Simulation summary

Li$_3$VO$_4$ (lithium orthovanadate) (Pmn2$_1$) by GGA-PBEsol (remark: without LO-TO splitting) -> top zone-centre optical mode 844 cm⁻¹ [experiment: highest zone-centre phonon 884 cm⁻¹ (powder, infrared absorption)]
Cd2SeTe (R3m) by bond-order (force field) -> mean atomic volume 30.7 Å³ per atom
ordered PtS$_{0.5}$Se$_{1.5}$ (Pm), Pm order with 33% unlike pairs by r²SCAN+D3(BJ) -> energy relative to the ordered P2/m structure 2.544 meV atom⁻¹
LiAlSbNbO$_6$ (Pm) by GGA-PBEsol (remark: doubtful) -> direction-averaged hole mass m$_h$ (harmonic mean) 2.027 mₑ
rock-salt cadmium telluride (Fm-3m) by GGA-PBE -> ΔE$_f$ -0.28 eV per atom [experiment: CdTe (F-43m): formation enthalpy -24.3 kcal/mol (298 K)]
Tb$_2$CrSi$_3$ (P6$_3$/mmc) by GGA-PBE -> mean atomic volume 19.3 Å³ per atom
ZnWO$_4$ (zinc tungstate), free-standing 2D crystal by GGA-PBE -> theoretical VBM–CBM gap 3.59 eV
HfZrO4 (Pmmn), -0.8% biaxial strain in the (001) plane by GGA-PBE -> theoretical VBM–CBM gap 4.26 eV
RuCo (Cmmm) by GGA-PBE -> mean density of states in a window of roughly ±0.2 eV centred on E$_F$ 1.569 states/eV per atom, avg. Fermi velocity v$_F$ 3.403 10⁵ m/s, electron spin polarization in an energy window around E$_F$ -17.33 %, highest spin moment of any atom 1.753 Bohr magnetons
Nb2O5 (I4/mmm) by r²SCAN -> ΔE$_f$ -2.79 eV per atom [experiment: Nb2O5 (phase not stated): formation enthalpy -454.7 kcal/mol (298 K)]
Co$_3$Fe (Pm-3m) by GGA-PBE -> mean atomic volume 11.2 Å³ per atom
Ni$_{21}$In$_2$P$_6$ (Fm-3m) by GGA-PBE -> total magnetic moment per atom 0.00 μB/atom